First-principles data

With r2SCAN, we obtain for orthorhombic Pb<sub>2</sub>MgF<sub>6</sub> (Fmmm) a volume per atom of 13.4 Å³ per atom.
Calculations on rhombohedral MgSc<sub>2</sub>MnO<sub>6</sub> (R-3) with PBEsol yield a volume per atom of 10.5 Å³ per atom.
Calculations on monoclinic VSnSe<sub>4</sub> (C2/m) with r²SCAN+D3(BJ) yield a volume per atom of 23.2 Å³ per atom.
With HSE06, we obtain for Na2TiTeO6 (R3) a volume per atom of 12.4 Å³ per atom.
With r2SCAN, we obtain for trigonal SrAu<sub>2</sub>AgAl<sub>2</sub> (P-3m1) a volume per atom of 21.2 Å³ per atom.
Calculations on monoclinic ordered Sn<sub>0.5</sub>Si<sub>0.5</sub>O<sub>2</sub> (Pc) with r2SCAN yield a volume per atom of 17.5 Å³ per atom.
With MACE-MPA-0 (machine-learned potential), we obtain for Cs4Sn3PbBr12 (I4/m) a volume per atom of 41.0 Å³ per atom.
Calculations on monoclinic Ti<sub>3</sub>NiPt<sub>3</sub>Bi<sub>4</sub> (Cm) with r2SCAN yield a volume per atom of 22.1 Å³ per atom.
Calculations on Cu2IrBr6 (R-3) with rVV10 yield a volume per atom of 24.5 Å³ per atom.
Calculations on orthorhombic TaMoRh<sub>8</sub> (Cmmm) with PBEsol yield a volume per atom of 14.0 Å³ per atom.
With MACE-MPA-0 (machine-learned potential), we obtain for Cs4K3RbHg4Te4 (P222) a volume per atom of 41.9 Å³ per atom.
With mBEEF, we obtain for monoclinic ordered Mg<sub>0.5</sub>Zn<sub>0.5</sub>SiSbAs (C2) a volume per atom of 25.5 Å³ per atom.
Calculations on cubic RhNiGe (F-43m) with optB86b-vdW yield a volume per atom of 14.6 Å³ per atom.
Calculations on antiperovskite Sr3SnO (Pm-3m) with HSE06 yield a volume per atom of 27.4 Å³ per atom.
With SOGGA, we obtain for CdHgO2 (R-3m) a volume per atom of 16.3 Å³ per atom. Measurements on CdHgO2 (C2/m) find a volume of 15.04 Å³/atom (diffraction).
Calculations on orthorhombic NbCo<sub>5</sub>PtAl (Amm2) with PET-OMat-S (machine-learned potential) yield a volume per atom of 12.5 Å³ per atom.